tetragonal BaTiO₃, under uniaxial strain of -0.5% in the [001] direction; PBEsol (remark: without LO-TO splitting); highest Γ-point phonon frequency: 517 cm-1 [observed: unstrained BaTiO3 (P4mm): highest zone-centre phonon 515 cm⁻¹ (single crystal, Raman)]